{"formula": "cubic RuPd3", "sg": "Pm-3m, No. 221", "xc": "PET-OMat-S (machine-learned potential)", "volume [Å³/atom]": 14.9}
{"formula": "trigonal Cu2ZrAs2", "sg": "P-3m1, No. 164", "xc": "DFT-LDA", "volume [Å³/atom]": 16.4}
{"formula": "CaMgC3", "sg": "Pmn21", "xc": "GGA-PBEsol", "volume [Å³/atom]": 14.4}
{"formula": "face-centered cubic palladium", "case": "+0.75% isotropic strain within the (111) plane", "expt.": "unstrained Pd (Fm-3m): volume = 14.71 Å³/atom (diffraction)", "xc": "rMS-RPBEl", "volume [Å³/atom]": 14.9}
{"formula": "LuScIn2N4", "sg": "Cmmm", "xc": "TM", "volume [Å³/atom]": 12.6}
{"formula": "rhombohedral In5Al2P4As3", "sg": "R3m, No. 160", "xc": "r2SCAN+D4", "volume [Å³/atom]": 25.0}
{"formula": "monoclinic H4SnN2F2", "sg": "C2/m, No. 12", "expt.": "volume = 9.46 Å³/atom (293 K, diffraction)", "xc": "HSE06+D3(BJ)", "volume [Å³/atom]": 9.3}
{"formula": "trigonal Pb2SrS3", "sg": "P-3m1, No. 164", "xc": "r²SCAN", "volume [Å³/atom]": 27.1}
{"formula": "rhombohedral Sr2BN2Br", "sg": "R-3m, No. 166", "xc": "revTPSS", "volume [Å³/atom]": 21.9}
{"formula": "monoclinic Cu2Ga2STe3", "sg": "C2, No. 5", "case": "-1% isotropic strain within the (001) plane", "xc": "GGA-PBEsol", "volume [Å³/atom]": 24.1}
{"formula": "hexagonal gallium arsenide", "sg": "P63/mmc, No. 194", "expt.": "GaAs (F-43m): volume = 22.59 Å³/atom (diffraction)", "xc": "r²SCAN", "volume [Å³/atom]": 19.1}
{"formula": "orthorhombic NiSn", "sg": "Pmmn, No. 59", "expt.": "NiSn (P63/mmc): volume = 18.18 Å³/atom (diffraction)", "xc": "HSE", "volume [Å³/atom]": 16.4}
{"formula": "GaAl3As4", "sg": "P-3m1", "xc": "DFT-LDA", "volume [Å³/atom]": 18.1}
{"formula": "Na2ScO6Br", "sg": "R-3", "xc": "MACE-MPA-0 (machine-learned potential)", "volume [Å³/atom]": 11.6}
{"formula": "monoclinic Sr2ScNbO6", "sg": "C2/m, No. 12", "xc": "r²SCAN", "volume [Å³/atom]": 13.1}
{"formula": "Zr2Rh2BiSb", "sg": "P-4m2", "xc": "PET-OMat-S (machine-learned potential)", "volume [Å³/atom]": 21.7}